Computed values

| formula | space group | case | functional | result | lab value |
|---|---|---|---|---|---|
| Ge | #206 | at 4 GPa | PBE | cell volume per atom 20.9 Å3/atom | Ge (Fd-3m) at ambient pressure: volume 22.64 Å³/atom (298 K, diffraction) |
| Co₂Si | #62 | spins ferromagnetic | LDA | calculated band gap 0.00 eV | Co2Si (Pnma): band gap 0 eV (metallic, no gap) |